compound & symmetry & theory & result \\
\hline
GdCu4Ag & F-43m & DFT-r2SCAN & magnitude of the volume change per added H atom 3.4 Å³ \\
Ag1 Br6 Cs2 Cu1 & I4/mmm, tetragonal & r2SCAN+rVV10 & theoretical density 5.11 g/cm³; energy above the lowest-energy combination of other phases 1 meV per atom; cohesive energy 2.88 eV per atom; density of states at the Fermi energy 0.19 per eV per atom \\
Li7 Sn1 Tl1 & Imma, orthorhombic & DFT-r2SCAN & theoretical density 3.72 g/cm³; energy above the lowest-energy combination of other phases 32 meV per atom; cohesive energy 2.12 eV per atom; density of states at the Fermi energy 0.21 per eV per atom \\
Cs2OsO4Cl2 & R3m & DFT-HSE06 & theoretical minimum vertical gap between the valence and conduction bands 2.51 eV \\
Fe2 Ge2 Y1 & I4/mmm, tetragonal & DFT-PBE & formation energy -0.48 eV per atom \\
Cl1 Cs1 O3 U1 & P21/m, monoclinic & DFT-PBE & theoretical density 5.19 g/cm³; energy above the lowest-energy combination of other phases -1 meV per atom; cohesive energy 5.68 eV per atom \\
Ba2 K1 Nb3 O10 & I4mm, tetragonal & DFT-r2SCAN & magnetization M 0.00 μB/atom \\
N3 P1 Ti1 & C2/c, monoclinic & DFT-r2SCAN & theoretical density 4.08 g/cm³; energy above the lowest-energy combination of other phases 76 meV per atom; cohesive energy 5.51 eV per atom \\
Al1 C2 Na1 O6 & R-3, rhombohedral & DFT-HSE06 & theoretical E_gap 6.84 eV \\
Ca1 Cr2 Na1 O6 & Pc, monoclinic & r2SCAN+U & formation energy -2.23 eV per atom \\
europium(II) carbonate & R3m, rhombohedral & the Hubbard-I limit (on PBEsol, with multiplets scaled to measurement) & f-ion valence in the Hubbard-I approximation 2 \\
B2 Ni7 Zr3 & R-3m, rhombohedral & DFT-r2SCAN & theoretical density 8.05 g/cm³; energy above the lowest-energy combination of other phases 108 meV per atom; cohesive energy 5.63 eV per atom; density of states at the Fermi energy 0.87 per eV per atom \\
F2 Rb1 & Pa-3, cubic & DFT-r2SCAN & theoretical minimum vertical gap between the valence and conduction bands 2.42 eV \\
K3 Lu8 Na3 O15 & C2/m, monoclinic & r2SCANh & formation energy -3.15 eV per atom \\
Cl6 Cs2 Cu1 Ga1 & Imm2, orthorhombic & DFT-HSE06 & theoretical E_gap 2.15 eV \\
Al1 Cl4 Hg1 Li1 & I-4, tetragonal & HSEsol & average volume per atom 32.7 Å³ per atom \\
cubic RbNiF3 & Pm-3m & r2SCAN+U & ferromagnetic stabilization energy at fixed geometry -63.3 meV per magnetic atom; Δ(E_AFM − E_FM) per +1% volumetric strain 2.04 meV per magnetic atom; relative volume excess of the ferromagnetic state over the antiparallel spin state 0.56 %; local moment size ratio m_FM/m_AFM 1.02; proportion of the energy gain from antiparallel spin ordering removed by expanding the cell volume by 1% 3.2 %; energy difference E_FM − E_AFM at the same geometry 63 meV per magnetic atom \\
Gd1 Ge1 Na1 O6 Ti1 & P-1, triclinic & r2SCAN+U & maximum local moment m_max 6.87 μB; volume magnetization μ_0M 0.00 T; energy of the lowest non-ferromagnetic order relative to the ferromagnetic state -1 meV per magnetic atom \\
Hf1 Na1 O3 Rb1 & Cmcm, orthorhombic & r2SCANh & formation energy -2.55 eV per atom \\
Ag1 Lu1 Se2 & R3m, rhombohedral & DFT-r2SCAN & theoretical E_gap 1.31 eV \\
indium monofluoride & Fddd, orthorhombic & DFT-HSE06 & theoretical E_gap 1.10 eV \\
tetragonal thallium indium diselenide & - & DFT-r2SCAN & ε_inf 8.44 \\
Cs2NaInH6 & P-3m1 & G0W0 with the Bethe-Salpeter equation (from r2SCAN) & lowest direct exciton energy (G0W0+BSE) 3.41 eV; theoretical exciton binding energy E_b accounted for in the optical band gap 0.41 eV \\
europium oxychloride & P4/nmm, tetragonal & r2SCAN+rVV10 & maximum local moment m_max 6.03 μB; volume magnetization μ_0M 0.89 T; unsigned degree of spin polarisation at E_F 100 %; energy of the lowest non-ferromagnetic order relative to the ferromagnetic state 7 meV per magnetic atom \\